Computed values

NbCu3 [#221], in the NbRu3 lattice / PBEsol / bulk modulus: 112 GPa
IrO3 [R-3c], +2% biaxial strain in the (11-20) plane, other dimensions held / PBEsol / density of states within about 0.2 eV of the Fermi level: 0.517 states/eV per atom / energy relative to the unstrained cell: 7.583 meV/atom / mean in-plane stress, positive in tension: 5.850 GPa
PSN [#12] / HSE06 / calculated band gap: 3.4 eV [experimental value: Pb2ScNbO6 (alloy, Pm-3m): band gap = 3.2 eV (optical absorption edge)]
La2AgAuIn4 [#38] / PBEsol / elastic Debye temperature: 222.6 K
GaAl4N2P3 [#119] / HSE06 / calculated smallest direct gap: 0.625 eV / median energy of the optical transitions: 6.085 eV
TiPtSn [#194] / RPA@r2SCAN / formation energy: -0.7 eV per atom
Ag2SrSnSe4 [#121] / HSE06 (remark: doubtful) / calculated band gap: 0.4 eV
Ir2Pt2Ni3Al7 [#123] / MACE-MPA-0 (machine-learned potential) / shear modulus (Hill average): 67.15 GPa / Young's modulus (Hill average): 181.4 GPa / elastic constant C11: 290.4 GPa / elastic constant C12: 145.3 GPa / elastic constant C13: 185.1 GPa / elastic constant C33: 219.7 GPa
AgCoRhF6 [#149] / PET-OMat-S (machine-learned potential) / elastic constant C44: 12.86 GPa / Poisson's ratio (Hill average): 0.351 / longitudinal speed of sound in a polycrystal: 3.681 km/s / transverse speed of sound in a polycrystal: 1.762 km/s / elastic Debye temperature: 240.3 K
wolframite-type indium orthoniobate, uniaxial strain ∥ [100]: +0.8% / HSE06 / calculated smallest direct gap: 4.936 eV
Ag4SF2 [I4/mmm] / r2SCAN+D3(BJ) / mean electron effective mass: 0.49 electron masses
Co3Pd2Fe3 [#156] / PBEsol+DMFT / largest lasting moment of a d shell in the paramagnet: 2.204 μB / largest instantaneous moment of a d shell: 2.593 μB